DFT results

TlK<sub>2</sub>SbCl<sub>6</sub> (R3), point defect Mg<sub>Sb</sub>, 1 in every 4 substituted
functional: DFT (PBEsol)
computed max. energy gap near E<sub>F</sub>: 2.362 eV
computed E<sub>gap</sub> (HOMO-LUMO): 0.000 eV

ordered Sc<sub>0.5</sub>In<sub>0.5</sub>N (P1)
functional: WC
computed max. energy gap near E<sub>F</sub>: 1.768 eV
computed E<sub>gap</sub> (HOMO-LUMO): 1.768 eV

ZnSr<sub>2</sub>Ba(110) surface (P4mm), thickness t = 11.4 Å
functional: r2SCAN meta-GGA
surface energy: 0.43 J m-2

MnCaOS(100) surface (Cmc2<sub>1</sub>), thickness t = 3.7 Å
functional: HISS
remark: not the ground state
magnetic moment per atom: 1.25 μB per atom

Zn<sub>5</sub>Pt<sub>6</sub>Zr(010) surface (Cmmm), thickness t = 6.0 Å
functional: r2SCAN meta-GGA
average distance from each atom to its closest neighbor: 2.668 Å
slab thickness between the outermost nuclei: 4.409 Å
minimum nearest-neighbour distance: 2.581 Å

ordered Ba<sub>0.5</sub>Sr<sub>0.5</sub> (P6<sub>3</sub>/mmc), neutral point defect N<sub>i</sub>, 36 atoms/cell
functional: mBEEF
electronic density of states near the Fermi level (within about 0.4 eV): 1.342 states/eV per atom

Pd<sub>2</sub>La<sub>2</sub>Mg (P4/mbm), neutral point defect O<sub>i</sub>, 30 atoms/cell
functional: HSE06 hybrid DFT
electronic density of states near the Fermi level (within about 0.4 eV): 0.558 states/eV per atom

InSbS (C2/m), sheet, N = 2 layers
functional: DFT-LDA
E<sub>vac</sub> − E<sub>CBM</sub>: 4.08 eV

MoSi2-type AlAu<sub>2</sub>, point defect Zn<sub>Al</sub>, 1 in every 16 substituted
functional: r2SCAN+SOC
remark: doubtful: it includes the strain energy of another functional's geometry
energy of substitution: 0.60 eV

tetragonal strontium titanium oxide, point defect Rh<sub>Sr</sub>, 1 in every 8 substituted
functional: PET-OMat-S (machine-learned potential)
energy of substitution: 8.74 eV

Zr<sub>3</sub>SiN (Cmcm)
functional: DFT (PBEsol)
incompressibility: 174 GPa

monostrontium ruthenate (SrRuO<sub>3</sub>) (Imma)
functional: HSE06 hybrid DFT
magnetic moment per atom: 0.40 μB per atom
lab value: SrRuO3 (orthorhombic distorted perovskite (GdFeO3 type), Pnma): saturation moment per atom = 0.28 μB (high-field magnetization)